As substituting for O (site 1 of 4) in CuZnP2O7 (C2) (1 in 28) was studied in r2SCAN meta-GGA, where its net spin magnetic moment per cell equals 3 μB and its maximum site-projected spin moment equals 0.731 μB.
Zn4SSeTe2 (I-42m) was studied in DFT (PBEsol), where its lattice constant a equals 5.798 Å, its unit cell dimension c equals 11.53 Å, its ρ equals 5.380 g/cm3, its mean nearest-neighbour distance equals 2.436 Å and its average distance from Te to its 4 nearest neighbors equals 2.592 Å.
Al_Cu in a sheet of Cu₂CrSe₄ (copper chromium selenide) (substituted fraction x = 1/8) was studied in DFT (PBEsol), where its theoretical energy gap between occupied and unoccupied states equals 0.031 eV.
intermetallic MoPd₂Au₂(101̄0) surface (P3̄m1) (d_slab = 4.8 Å) was studied in r2SCAN meta-GGA, where its mean nearest-neighbour distance equals 2.636 Å, its film thickness measured between the outermost atomic centers equals 4.728 Å and its closest atom–atom distance equals 2.401 Å.
Within r²SCAN+rVV10, Pb₃SeTe₂(010) surface (C2/c) (d_slab = 20.2 Å) is found to have an ionization potential of 4.81 eV.
La₂CuNiRu₂Ge₄ (C222) was studied in r2SCAN meta-GGA, where its cell volume per atom equals 18.3 Å3/atom.
Neutral v_As (site 3 of 4) in a sheet of silicon diarsenide (SiAs₂) (periodic cell with 48 atoms) was studied in PBEsol+D3 (remark: doubtful), where its net spin magnetic moment per cell equals 0.000 μB and its maximum site-projected spin moment equals 0.000 μB.
Fe_Mn in intermetallic MgMnSn₄ (Fmmm) (substituted fraction x = 1/4) was studied in SevenNet-l3i5 (machine-learned potential), where its energy of substitution equals -0.20 eV.
Within WC, Mo_Ta (site 3 of 4) in intermetallic TaW (P1̄) (substituted fraction x = 1/16) (remark: doubtful: it includes the strain energy of another functional's geometry) is found to have an energy of substitution of -0.37 eV.
Within r2SCAN meta-GGA, monoclinic aluminium niobate (C2/m) is found to have a lattice constant a of 12.13 Å, a b of 3.767 Å and a unit cell dimension c of 6.482 Å. As measured, it has a = 12.156, b = 3.735, c = 6.489 Å (X-ray powder diffraction, on the paper's own axes).
Within DFT (PBEsol), Zn substituting for Mn in B2 NiMn (Pm-3m) (12.5% Zn) is found to have a density of states N(E) averaged over approximately E_F ± 0.4 eV of 0.753 states/eV per atom, a spin polarization P close to the Fermi level of -31.95 %, a net spin magnetic moment per cell of 30.18 μB and a maximum site-projected spin moment of 3.425 μB.
CuNiZn₂Ge (copper nickel zinc germanide) (P2/m) was studied in HSEsol, where its theoretical E_gap equals 0.00 eV.
CaHgO₂ (calcium mercury oxide) (R3̄m) was studied in HSE06 hybrid DFT, where its cell volume per atom equals 17.5 Å3/atom.
Within mTASK, Ga4TeSeS2 (Pm) is found to have a directionally averaged hole effective mass (harmonic mean) of 0.554 mₑ.
A (101)-oriented surface of La₂NiAl₄Ge₂ (lanthanum nickel aluminum germanide) (I4/mmm) (d_slab = 12.4 Å) was studied in r2SCAN meta-GGA, where its specific surface energy equals 1.12 J/m².
Pb_Nb in Nb₂AlC MAX phase (P6₃/mmc) (substituted fraction x = 1/16) was studied in r2SCAN meta-GGA, where its density of states N(E) averaged over approximately E_F ± 0.4 eV equals 0.373 states/eV per atom.